First-principles data

MACE-MPA-0 (machine-learned potential) gives Cu₃InY₂O₆ (space group C2/m, No. 12) a V/N of 15 A^3/atom.
r2SCAN gives Ba2LiAuAs2 (space group P-6m2) (-1% biaxial strain in the (10-10) plane) (remark: without LO-TO splitting) a highest Γ-point phonon frequency of 352 cm-1.
PET-OMat-S (machine-learned potential) gives Ge₂SiC (space group P4̄m2, No. 115) (+0.75% uniaxial strain along [110]) a V/N of 17 A^3/atom.
r2SCAN+D3(BJ)-ATM gives n = 2 Ruddlesden–Popper Ti₂Sr₃O₇ (+1.6% biaxial strain in the (001) plane) a V/N of 13 A^3/atom. When unstrained Ti2Sr3O7 (I4/mmm) is measured, the volume is 12.92 Å³/atom (diffraction).
PET-OMAD-S (machine-learned potential) predicts that CaCu2In (space group P4/mmm) has a bulk modulus of 60 GPa.
TPSS predicts that cubic Na3Sb (space group Fm-3m) (+1% uniaxial strain along [001], other dimensions held) has a strain-induced change in total energy of -0.219 meV per atom and a uniaxial tensile stress (negative in compression) of 0.288 GPa.
PBEsol predicts that Pb₅SnPt₆ (space group R32, No. 155) (-1.5% biaxial strain in the (0001) plane) has a lowest optical phonon frequency at Γ (imaginary shown as negative) of 52.70 cm-1.
rVV10 predicts that ordered Mo₀.₅W₀.₅SeTe (space group P6̄m2, No. 187) (remark: without LO-TO splitting) has a highest Γ-point phonon frequency of 277 cm-1.
HSE06 gives NaSbS₂ (sodium antimony disulfide) (space group R3m, No. 160) a formation energy of -0.6 eV atom⁻¹.
PBEsol predicts that Pd3Au (space group Pmm2) has a bulk resistivity at room temperature of 18 μΩ·cm.
optB88-vdW predicts that Ba₂H₂AtCl (space group P4mm, No. 99) (remark: doubtful: the cell and its end members may not have kept one structure) has an E_mix (ref. BaHAt and BaHCl, both P4/nmm) of 30.78 meV per atom.
MACE-MPA-0 (machine-learned potential) predicts that SnCu₂BeTe₄ (space group I4̄, No. 82) (remark: without LO-TO splitting) has a highest Γ-point phonon frequency of 437 cm-1.
HISS gives V2Mn (space group I4/mmm) (-1.5% biaxial strain in the (110) plane) (remark: without LO-TO splitting) a highest Γ-point phonon frequency of 431 cm-1.
r2SCAN+rVV10 predicts that PbSTe (space group P6₃mc, No. 186) (remark: without LO-TO splitting) has a highest Γ-point phonon frequency of 200 cm-1.
PBEsol predicts that Zn₂Ca₂SrP₄ (space group C2/m, No. 12) has a bulk modulus of 63 GPa.
r2SCAN predicts that BiBa₂Li₂As (space group P6̄m2, No. 187) has a formation energy of -1.1 eV atom⁻¹.